CrF6In3 (R-3) was studied in r²SCAN+U, where its G equals 8.9 GPa, its modulus of elasticity in tension equals 23.8 GPa, its Poisson's ratio ν equals 0.34, its ρ_calc equals 5.15 g cm⁻³, its bulk modulus (K) equals 25.0 GPa and its universal anisotropy index A^U equals 3.1. Within DFT-r2SCAN, Ba9NZn4 (I4/m) is found to have an electric field gradient Vzz at Zn of 1.09 ×10²¹ V/m², a ηQ(Zn) of 0.95, an abs(CQ) for Zn of 3.21 MHz, a highest ν_NQR(Zn) of 0.857 MHz, an electric field gradient Vzz at N of 0.89 ×10²¹ V/m² and a ηQ(N) of 0.00. Within r²SCAN+rVV10, CoTaTe2 (P21/c) is found to have a magnetic moment per atom of 0.00 Bohr magnetons per atom. BiBr6CsTl2 (R3) was studied in r²SCAN shifted to the HSE06 gap + spin-orbit coupling, where its ordinary refractive index at 589 nm equals 2.20 and its RI at 589 nm (along c) equals 2.18. Within DFT-r2SCAN, Rh5InAl4 (P4/mmm) is found to have a Bader partial charge averaged over Rh sites of -1.79 e, a Bader partial charge averaged over In sites of 0.60 e and a Bader partial charge averaged over Al sites of 2.09 e. AsSO5 (P-1) was studied in DFT-r2SCAN, where its effective mass of holes at 17° to the ac-plane normal equals 0.83 m0, its hole effective mass at 17° from the c axis equals 1.8 m0 and its valence-band hole effective mass at an angle of 14° to the reciprocal axis a* equals 8.8 m0. Cl6NaPu (Fm-3m) was studied in r²SCAN+rVV10, where its volume per atom equals 36.5 Å³/atom. Within DFT-r2SCAN, AlB6Ti2 (P6/mmm) is found to have a 3d-projected electron count per Ti site in the occupied bands of 2.8, a normalized first moment of the occupied Ti 3d projected density of states about EF of -3.02 eV, a 3p-projected electron count per Al site in the occupied bands of 1.4, a normalized first moment of the occupied Al 3p projected density of states about EF of -8.33 eV, a 2p-projected electron count per B site in the occupied bands of 2.7 and a normalized first moment of the occupied B 2p projected density of states about EF of -5.26 eV. PdSi2Y (Pnma) was studied in DFT-r2SCAN, where its bare intraband plasma frequency ħω_p equals 3.49 eV, its minimum unscreened plasma energy over polarizations equals 3.02 eV, its energy of the lowest-lying plasmon equals 16.38 eV, its solar-weighted absorptance of an optically thick sample equals 48 %, its light transmittance τv of a 10 nm layer equals 24 % and its width of the hyperbolic region equals 0.00 eV. Tl2Ce2MnSe6 (C2/m) was studied in r²SCAN+rVV10 shifted to the HSE06 gap, where its 589 nm refractive index for polarization 45° off the c-axis equals 2.77, its refractive index nb at 589 nm equals 2.78 and its RI at 589 nm (vibration direction 28° from a) equals 3.28. Hg2S4Si (I-42m) was studied in r²SCAN+rVV10, where its elastic constant C11 equals 48.6 GPa, its elastic constant C12 equals 28.2 GPa, its elastic constant C13 equals 36.6 GPa, its elastic constant C33 equals 54.3 GPa, its elastic constant C44 equals 22.1 GPa and its elastic constant C66 equals 14.6 GPa. Ba17Ca12 (I-43m) was studied in DFT-r2SCAN, where its ρ_calc equals 2.78 g cm⁻³. Ru3Sc2Si (P63/mmc) was studied in DFT-r2SCAN, where its imaginary part of the interband dielectric function at 0.5 eV equals 103, its imaginary part of the interband dielectric function at 0.75 eV equals 61, its imaginary part of the interband dielectric function at 1 eV equals 54, its imaginary part of the interband dielectric function at 1.25 eV equals 44, its imaginary part of the interband dielectric function at 1.5 eV equals 32 and its imaginary part of the interband dielectric function at 2 eV equals 26. La4N2S2Se (C2/m) was studied in r²SCAN+rVV10, where its electron effective mass equals 0.85 m0. Within DFT-r2SCAN, BaBeFO4P (Cc) is found to have a 2p-projected electron count per F site in the occupied bands of 5.7 and a centroid of the occupied F 2p PDOS (E_VBM = 0) of -2.81 eV. Within DFT-r2SCAN, La2Ni3ZnSb4 (P-4m2) is found to have a ρ_calc of 7.97 g cm⁻³. Ti5WGa4 (P4/mmm) was studied in DFT-r2SCAN, where its nearest-neighbour bond length d(Ti–Ga) equals 2.73 angstrom and its nearest-neighbour bond length d(Ti–W) equals 2.76 angstrom. Si3Y (Cmcm) was studied in DFT-r2SCAN, where its elastic constant C11 equals 148 GPa, its elastic constant C12 equals 55.9 GPa, its elastic constant C13 equals 52.7 GPa, its elastic constant C22 equals 167 GPa, its elastic constant C23 equals 49.1 GPa and its elastic constant C33 equals 192 GPa. Within DFT-r2SCAN, BBiPd4 (C2/c) (remark: metallic, and in good metals electrons carry most of the heat) is found to have a Pugh ratio (K/G) of 4.41, a longitudinal sound velocity of 3.90 km s⁻¹, a transverse elastic wave velocity vt of 1.63 km s⁻¹, a Debye sound velocity vD of 1.84 km s⁻¹, a Debye temp. of 219 K and a glass limit of κ_lat of 0.63 W/mK. F6Li2MgPd (P1) was studied in DFT-r2SCAN, where its Bader partial charge averaged over Li sites equals 0.92 e, its Bader partial charge averaged over Mg sites equals 1.79 e, its Bader partial charge averaged over Pd sites equals 1.15 e and its Bader partial charge averaged over F sites equals -0.80 e. Ag3Se4TlZr (P-43m) was studied in r²SCAN+rVV10, where its E_hull equals 101 meV atom⁻¹, its atomization energy per atom equals 3.77 eV atom⁻¹, its ρ_calc equals 5.85 g cm⁻³ and its E_form (SOC) equals -0.567 eV atom⁻¹. Within r²SCAN+rVV10 shifted to the HSE06 gap, C10H17N3PbS2 (P-1) is found to have a long-wavelength index of refraction of 1.99, a clamped-ion dielectric permittivity ε(∞) of 3.96, a n at 589 nm of 2.11, a birefringence Δn at long wavelengths of 0.211, a birefringence value (Δn) at λ = 589 nm of 0.315 and an Abbe coefficient of 9.0. Ti6MnRh5 (Cmmm) was studied in DFT-r2SCAN, where its volume per atom equals 14.4 Å³/atom. pyrophanite (MnO3Ti) (R-3) was studied in DFT-HSE06, where its maximum absolute local magnetic moment on Mn (atomic-sphere integration) equals 4.17 μB. Experiment gives it an ordered moment of 4.529 μB (for Mn, 5 K, neutron powder diffraction). K2Rh2GeO6 (C2/m) was studied in r²SCAN shifted to the HSE06 gap, where its photon energy hν at the 1 per micron onset of direct absorption equals 3.93 eV, its calculated optical absorption onset relative to Eg equals 0.05 eV, its photon energy hν at the 10 per micron onset of direct absorption equals 4.32 eV, its direct-transition absorption coefficient α(589 nm) equals 0.00 per μm and its ideal solar cell efficiency η (thickness L = 0.5 μm, direct absorption) equals 0.1 %. ordered Ba3SiI1.5Cl0.5 (C2/m) was studied in r²SCAN+rVV10, where its nearest-neighbour bond length d(Ba–Si) equals 3.04 angstrom, its nearest-neighbour bond length d(Ba–Cl) equals 3.32 angstrom and its nearest-neighbour bond length d(Ba–I) equals 3.62 angstrom. Within DFT-r2SCAN, Ge2Nb (Fddd) is found to have a real part of the relative permittivity at 633 nm of 9.9 and an imaginary part of the dielectric function at 633 nm of 29. Ga4Mg3Rh (C2/m) was studied in DFT-r2SCAN, where its perceptual lightness L* equals 83, its a* coordinate in CIELAB color space equals 1, its b* equals 2 and its chroma (C*ab) equals 2. Li4PuSe8Y3 (R-3m) was studied in r²SCAN shifted to the HSE06 gap, where its long-wavelength index of refraction equals 2.40, its clamped-ion dielectric permittivity ε(∞) equals 5.75, its n at 589 nm equals 2.57, its birefringence Δn at long wavelengths equals 0.131, its birefringence value (Δn) at λ = 589 nm equals 0.220 and its photon energy hν at the 1 per micron onset of direct absorption equals 2.34 eV. CeCuLa2S5 (Cmc21) was studied in DFT-r2SCAN, where its ρλ product along the least favorable axis equals 339 ×10⁻¹⁶ Ω m² and its spin polarization of the current equals 0.0 %. Cu2Se3Ti (P21/m) was studied in r²SCAN+rVV10, where its formation energy from the elements equals -0.73 eV atom⁻¹. Within r²SCAN+rVV10, Cl6GaHfIn (P312) is found to have an electric field gradient Vzz at Cl of 5.87 ×10²¹ V/m², a ηQ(Cl) of 0.82, an abs(CQ) for Cl of 11.6 MHz and a highest ν_NQR(Cl) of 6.42 MHz.